Computed values

- Sn(AsO4)F (space group Pnma): DFT-r2SCAN volume 13.9 Å³ per atom
- Rb2PtAs2 (space group Cmcm): r²SCAN+rVV10 volume 29.9 Å³ per atom
- terbium(III) oxide (space group Ia-3): DFT-r2SCAN volume 15.2 Å³ per atom [lab value: volume = 15.36 Å³/atom (diffraction)]
- Al2TeSe4 (space group I4/m): r²SCAN+rVV10 volume 25.9 Å³ per atom